At the DFT (PBEsol) level, the (100) surface of AlScPAs in Pmn2_1 (6.1 Å film) shows a CBM depth below vacuum of 3.92 eV.
According to PET-OMat-S (machine-learned potential), a neutral Zn vacancy defect (VZn) (site 1 of 2) in 4H-ZnS (under +1.6% of biaxial strain in the (0001) plane, 32-atom cell, Zn-rich) has a defect formation energy of 3.90 eV.
According to DFT (PBEsol), Ga-site Zn (ZnGa) (5-fold site) in Ga3PtY in I-4m2 (1 in 15) has a substitution energy E_sub of 0.39 eV.
According to DFT (PBEsol), a neutral Li interstitial defect (Li_i) in In4ZnCdO8 in F-43m (28-atom cell) has a largest host-atom relaxation distance of 0.346 Å.
According to MACE-MPA-0 (machine-learned potential), ZnCdMgTe3 in P3m1 has a stiffness matrix element C44 of 11.60 GPa.
At the MS2 level, a nanosheet of VSSe in P6_3mc (2 layers) shows a DOS within ~0.2 eV of E_F of 0.779 states/eV per atom.
According to DFT (PBE), the (010) surface of Ta2O5 in Cmmm (19.7 Å film) has a specific surface energy of 0.61 J/m2.
According to DFT (PBE), the (100) surface of BiBaO2Cl in Cmcm (11.6 Å film) has a calculated bandgap of 1.67 eV. As measured, bulk BiBaO2Cl (Cmcm) has a band gap of 3.71 eV (powder, UV-vis diffuse reflectance).